DFT results

DFT-PBEsol predicts that Ag₅Sn (R32, #155) has a bulk modulus B0 of 108 GPa.
DFT (r2SCAN) gives BaMg2O3 (Immm) a cell parameter a of 3.594 Å, a b of 4.164 Å, a c lattice constant of 10.56 Å, a volumetric mass density of 4.915 g cm⁻³, a mean nearest-neighbour distance of 2.149 Å and a distance from barium to the closest atom in its first coordination shell of 2.751 Å.
DFT (r2SCAN) gives WPtRh (P4/nmm) a formation energy per atom of -0.09 eV/atom.
rev-vdW-DF2 gives BaCu2GeSe4 (I222) (+0.75% biaxial strain in the (001) plane) an E_strained − E_unstrained of 0.596 meV per atom and a mean in-plane stress (negative in compression) of 0.483 GPa.
DFT-PBEsol predicts that CsBe4P2As (P4/mmm) (remark: doubtful) has a mean clamped-ion dielectric constant of 8.527, an average κL at 300 K of 7.140 W m-1 K-1, a κ_lat ⊥ c at 300 K of 9.366 W m-1 K-1, a κph ∥ c at 300 K of 2.689 W m-1 K-1, an average κL at 300 K (isotopically pure) of 7.140 W m-1 K-1 and an orientationally averaged refractive index in the long-wavelength limit of 2.920.
evGW0@r2SCAN predicts that titanium orthosilicate (Cmmm, #65) (constrained to the SnSiO₄ lattice) has a calculated minimum direct band gap of 3.067 eV.
DFT (r2SCAN) predicts that magnesium peroxide (Immm, #71) has a volume of 9.5 Å³/atom.
HSE03+SOC predicts that NbWGe2Si2 (P4mm) has a near-Fermi-level density of states (DOS, window half-width ≈ 0.2 eV) of 0.211 states/eV per atom.
hybrid DFT (HSE06) predicts that MgTiPtCu (F-43m) (on the lattice of MgTiPtPd) has a near-Fermi-level density of states (DOS, window half-width ≈ 0.2 eV) of 0.623 states/eV per atom and a mean magnitude of the group velocity on the Fermi surface of 4.089 10⁵ m/s.
PET-OMAD-S (machine-learned potential) gives Nb₂Ru₄Mo₃ (P3̄m1, #164) a GH of 59.65 GPa, a polycrystalline Young's modulus (Hill) of 165.5 GPa, an elastic stiffness c11 of 349.9 GPa, an elastic stiffness c12 of 215.2 GPa, an elastic stiffness c13 of 179.6 GPa and an elastic stiffness c33 of 348.4 GPa.
r2SCAN+rVV10 predicts that Ga₂SbBi (I4̄2d, #122) has a calculated energy gap of 0.00 eV.
DFT (r2SCAN) gives BeAg2SnTe4 (I-42m) (+2.25% shear strain between [100] and [001]) a mean nearest-neighbour distance of 2.596 Å, a distance from silver to the closest atom in its first coordination shell of 2.769 Å and a longest Ag–neighbour distance in the first coordination sphere of 2.773 Å.
DFT (r2SCAN) gives KNbO₂ (R3m, #160) a wavenumber of the lowest-lying optical phonon at the Brillouin zone centre (negative if imaginary) of 127.3 cm^-1, an average κL at 300 K of 27.52 W m-1 K-1, a κ_lat ⊥ c at 300 K of 36.30 W m-1 K-1, a κph ∥ c at 300 K of 9.955 W m-1 K-1 and an average κL at 300 K (isotopically pure) of 28.06 W m-1 K-1.
DFT (r2SCAN) predicts that W₂Ga (Fmmm, #69) has a highest phonon frequency at q = 0 for the cell used in the calculation of 227.7 cm^-1.
PBEsol+DMFT gives Ta₂FeMo₂Ni (C2/m, #12) a highest long-lived on-site d-electron moment in the paramagnetic (PM) phase of 0.354 Bohr magnetons, a largest unscreened (instantaneous) d-shell local moment of 1.825 Bohr magnetons and a quasi-particle mass in units of the bare band mass of 1.222.
TPSSh predicts that Ba₂LaRuO₆ (P1̄, #2) (-0.5% isotropic strain within the (100) plane) (remark: not the ground state) has a maximum atom-resolved spin moment of 2.065 Bohr magnetons. In experiments on unstrained Ba2LaRuO6 (P-1), the ordered moment is 1.96 μB (powder, for Ru, neutron diffraction).
r2SCAN+D3(BJ) gives Au₂Bi₂O₂SSe (P4mm, #99) (remark: without LO-TO splitting) a highest optical phonon frequency at Γ of 422 cm^-1.
hybrid DFT (HSE06) gives germylrubidium (R3m, #160) (constrained to the CsGeH₃ lattice) a calculated minimum direct band gap of 2.764 eV.
v2-sregTM gives Ga₃BNSb₃ (Cm, #8) a near-Fermi-level density of states (DOS, window half-width ≈ 0.2 eV) of 0.232 states/eV per atom.
DFT-PBEsol gives Zr₄AuInN₂ (P6̄m2, #187) a wavenumber of the lowest-lying optical phonon at the Brillouin zone centre (negative if imaginary) of 57.42 cm^-1, a phonon-induced electrical resistivity parallel to the basal plane at 300 K of 42.17 μΩ·cm, a phonon resistivity ρph parallel to c at T = 300 K of 102.7 μΩ·cm, an electron-phonon coupling constant λ of 0.538 and an electron MFP at 300 K of 3.982 nm.
r2SCAN+D3(BJ) predicts that Ba₂InO₃Br (P4/nmm, #129) (+2% (001) biaxial strain, out-of-plane dimension fixed) (remark: without LO-TO splitting) has a highest optical phonon frequency at Γ of 584 cm^-1.
hybrid DFT (HSE06) gives MgInAlSe₃S (P1, #1) a calculated energy gap of 2.92 eV.
DFT-PBEsol gives ordered Hg₀.₂₅Mg₀.₇₅Te (Amm2, #38) a formation energy per atom of -0.64 eV/atom.
PET-OMAD-S (machine-learned potential) predicts that Ga₂STe₂ (Imm2, #44) has a volume of 27.7 Å³/atom.
rigid-ion Morse (force field) gives ordered Mg₀.₇₅Zn₀.₂₅O (C2/m, #12) (+0.75% isotropic strain within the (100) plane) an E_strained − E_unstrained of 1.147 meV per atom and a mean in-plane stress (negative in compression) of 2.578 GPa.
r2SCAN+D3(BJ) predicts that Zn7S6Se (R3m) has a calculated energy gap of 2.22 eV.
vdW-DF-C09 predicts that Na₃Pd (I4/mmm, #139) has a volume of 22.5 Å³/atom.
DFT-PBEsol predicts that ZnTe (P6422) (+2.25% uniaxial strain along [0001], other dimensions held) has a wavenumber of the lowest-lying optical phonon at the Brillouin zone centre (negative if imaginary) of 44.69 cm^-1.
DFT (r2SCAN) gives CuZr₃N (Pmmm, #47) a volume of 17.2 Å³/atom.
DFT (LDA) gives CdAl4P4Te (R3m) (-2% uniaxial strain along [11-20]) an E_strained − E_unstrained of 2.942 meV per atom and a uniaxial stress (tension positive) of -2.039 GPa.
PBEsol+DMFT gives L10 MnPd a highest long-lived on-site d-electron moment in the paramagnetic (PM) phase of 3.969 Bohr magnetons and a largest unscreened (instantaneous) d-shell local moment of 4.051 Bohr magnetons.
DFT-PBEsol gives Lu₂Zr₂Ag (I4/mmm, #139) a near-Fermi-level density of states (DOS, window half-width ≈ 0.2 eV) of 1.160 states/eV per atom, a GH of 35.13 GPa, a polycrystalline Young's modulus (Hill) of 92.05 GPa, an elastic stiffness c11 of 135.2 GPa, an elastic stiffness c12 of 38.75 GPa and an elastic stiffness c13 of 66.97 GPa.